DFT results

LDA predicts that RuCuTi2 intermetallic (Fm-3m, cubic) (lattice fixed to that of RuCuAl2) has a calculated band-gap energy of 0.00 eV.

HSE06 predicts that Pt2Cu5Ni intermetallic (I4/mmm, tetragonal) (-1% equibiaxial strain in (100)) has a calculated band-gap energy of 0.00 eV.

HSE06 predicts that bromellite (BeO) (-0.75% axial strain in the [0001] direction) has a calculated band-gap energy of 9.56 eV. Experimentally, unstrained BeO (wurtzite, P63mc) has a band gap of 10.6 eV.

HSE06 predicts that Ti3SnO8 (C222) has a calculated band-gap energy of 3.95 eV.

HISS gives HfPt2Cu (I4/mmm) a calculated band-gap energy of 0.00 eV.

HSE06 gives fluorite-type CoSi2 (+1% equibiaxial strain in (110)) a calculated band-gap energy of 0.00 eV.

rev-vdW-DF2 predicts that In7P2As2Sb3 (R3m) (+1.2% uniaxial strain along [0001]) has a calculated band-gap energy of 0.00 eV.

HSE06 predicts that the tantalum niobium carbide TaNb2C2 (Immm, orthorhombic) has a calculated band-gap energy of 0.00 eV.

r2SCAN+rVV10 predicts that GeBi2SeTe3 (R3m, rhombohedral) (+3.6% equibiaxial strain in (11-20)) (remark: doubtful: the gap is so narrow that the bands may be crossed or inverted) has a calculated band-gap energy of 0.14 eV.

HSE06 gives GeSi5 (I-4m2, tetragonal) (2 GPa) a calculated band-gap energy of 1.09 eV.

WC gives the rubidium zinc phosphide RbZn4P3 (R-3m, rhombohedral) (lattice fixed to that of KZn4P3) a calculated band-gap energy of 0.19 eV.

PBEsol predicts that InCuHgSiS4 (I-4, tetragonal) (lattice fixed to that of AgCuHgSiS4) has a calculated band-gap energy of 0.00 eV.

HSE06 gives Rb2ThBr2I4 (C2/m, monoclinic) a calculated band-gap energy of 4.09 eV.

optB88-vdW predicts that WPt3 intermetallic (P4/mmm, tetragonal) has a calculated band-gap energy of 0.00 eV.

HSE06+D3 gives the zirconium sulfide ZrS2 (P63mc, hexagonal) (-1.5% equibiaxial strain in (0001)) a calculated band-gap energy of 1.77 eV. As measured, unstrained ZrS2 (phase not stated) has a band gap of 1.68 eV (single crystal, 298 K, indirect, E perpendicular to c, optical transmission).

HSE06 gives the manganese zinc silicide MnZnSi (P4/nmm, tetragonal) (remark: not the ground state; doubtful: the cell isn't fully relaxed) a calculated band-gap energy of 0.00 eV.

r²SCAN gives AlB4N3P2 (Cm, monoclinic) a calculated band-gap energy of 0.00 eV.

GLLB-SC gives Sn2GeSTe2 (P3m1, trigonal) (2 GPa) a calculated band-gap energy of 0.49 eV.

PBEsol gives hexagonal La2O3 (P-3m1, trigonal) (+2.4% equibiaxial strain in (10-10)) a calculated band-gap energy of 3.73 eV. When unstrained La2O3 (P-3m1) is measured, the band gap is 5.4 eV (single crystal, optical absorption edge).

PBEsol predicts that CuAu-ordered GaAlN2 (P-4m2, tetragonal) (8 GPa) has a calculated band-gap energy of 3.08 eV.

r2SCAN+D3(BJ)-ATM predicts that Ca2Y4SO7 (R3m, rhombohedral) has a calculated band-gap energy of 3.97 eV.

AM05 predicts that Li3ClI2 (Imm2, orthorhombic) (+1.5% equibiaxial strain in (001)) has a calculated band-gap energy of 4.28 eV.

PBEsol predicts that the tungsten chromium oxide WCrO4 (Immm, orthorhombic) (remark: doubtful: the cell's symmetry or starting geometry may have kept it from a lower structure) has a calculated band-gap energy of 0.00 eV.

GW (G0W0 from HSE06) predicts that the magnesium aluminum titanium oxide MgAl2TiO6 (R3, rhombohedral) (-1.2% axial strain in the [0001] direction) has a calculated band-gap energy of 6.48 eV.